{"formula": "ordered InP0.8As0.2", "sg": "I-4, No. 82", "xc": "GFN1-xTB (tight binding)", "volume [Å³/atom]": 26.9}
{"formula": "Ir5Ni", "sg": "P4/mmm", "xc": "r2SCAN+rVV10", "volume [Å³/atom]": 13.5}
{"formula": "Ta", "sg": "Im-3m", "case": "-1% uniaxial strain along [001]", "xc": "DFT (LDA)", "volume [Å³/atom]": 17.1, "expt.": "unstrained Ta (Im-3m): volume 18.01 Å³/atom (diffraction)"}
{"formula": "ordered W0.5Mo1.5Nb", "sg": "P4/mmm, No. 123", "xc": "DFT (PBEsol)", "volume [Å³/atom]": 16.0}
{"formula": "SnPb5Te6", "sg": "C2/m, No. 12", "case": "(100) biaxial strain, ε = +1.5%", "xc": "DFT (PBEsol)", "volume [Å³/atom]": 33.5}
{"formula": "ScMg3S4", "sg": "Cmmm, No. 65", "xc": "N12", "volume [Å³/atom]": 16.9}
{"formula": "ordered ZrS0.5Se1.5", "sg": "P1, No. 1", "xc": "rVV10", "remark": "doubtful: it relaxed to a cell whose proportions differ from the given one's by over 8%", "volume [Å³/atom]": 25.4}
{"formula": "Ba3Au2Zn2As4", "sg": "P-3m1", "case": "+1.5% uniaxial strain along [1-100]", "xc": "r2SCAN+D4", "volume [Å³/atom]": 26.2}
{"formula": "aluminum monosulfide", "sg": "Fmm2, No. 42", "xc": "rVV10", "volume [Å³/atom]": 22.5}
{"formula": "SrMg6Y", "sg": "P4/mmm", "xc": "r2SCAN+SOC", "volume [Å³/atom]": 27.7}
{"formula": "AlB3AsSb3", "sg": "Pmm2, No. 25", "xc": "hybrid DFT (HSE06)", "volume [Å³/atom]": 19.2}
{"formula": "GaAl3N4", "sg": "P-43m", "case": "+0.75% biaxial strain in the (001) plane", "xc": "PET-MAD-S 1.6 (machine-learned potential)", "volume [Å³/atom]": 10.8}
{"formula": "RuTi5", "sg": "Cmmm, No. 65", "xc": "hybrid DFT (HSE06)", "volume [Å³/atom]": 16.2}
{"formula": "cubic cesium cadmium chloride", "sg": "Pm-3m, No. 221", "xc": "DFT (r2SCAN)", "volume [Å³/atom]": 29.1, "expt.": "volume 28.12 Å³/atom (diffraction)"}
{"formula": "AlAuTa2", "sg": "I4/mmm, No. 139", "xc": "SOGGA", "volume [Å³/atom]": 16.4}
{"formula": "Ga3InP3Sb", "sg": "R3m, No. 160", "case": "(0001) biaxial strain, ε = -0.5%", "xc": "DFT (r2SCAN)", "volume [Å³/atom]": 23.5}
{"formula": "cinnabar-type CdTe", "sg": "P3121", "xc": "rSCAN", "volume [Å³/atom]": 31.5, "expt.": "CdTe (F-43m): volume 34.01 Å³/atom (diffraction)"}
{"formula": "Li2AgSn", "sg": "F-43m", "xc": "AM05", "volume [Å³/atom]": 17.1, "expt.": "volume 17.58 Å³/atom (diffraction)"}
{"formula": "AgVO3", "sg": "R-3", "xc": "hybrid DFT (HSE06)", "volume [Å³/atom]": 12.1, "expt.": "AgVO3 (C2/c): volume 14.08 Å³/atom (diffraction)"}
{"formula": "Pt5ScS", "sg": "P4/mmm, No. 123", "xc": "DFT (PBEsol)", "volume [Å³/atom]": 15.6}
{"formula": "Cu2HfSe3", "sg": "P21/m", "xc": "DFT (r2SCAN)", "volume [Å³/atom]": 21.3}
{"formula": "Zn2PdBa", "sg": "R-3m, No. 166", "case": "(0001) biaxial strain, ε = +1.2%", "xc": "PET-OMAD-S (machine-learned potential)", "volume [Å³/atom]": 23.7}
{"formula": "vacancy-ordered double perovskite Cs2TeBr6", "sg": "Fm-3m", "xc": "DFT (r2SCAN)", "volume [Å³/atom]": 37.6, "expt.": "volume 35.71 Å³/atom (diffraction)"}
{"formula": "delta-Pd2Al3", "sg": "P-3m1", "case": "at 4.5 GPa", "xc": "DFT (r2SCAN)", "volume [Å³/atom]": 15.4}